| compound | space group | theory | volume [Å³/atom] | expt. |
|---|---|---|---|---|
| In2Ag | P6/mmm | PBEsol | 22 | In2Ag (I4/mcm): volume = 22.17 Å³/atom (diffraction) |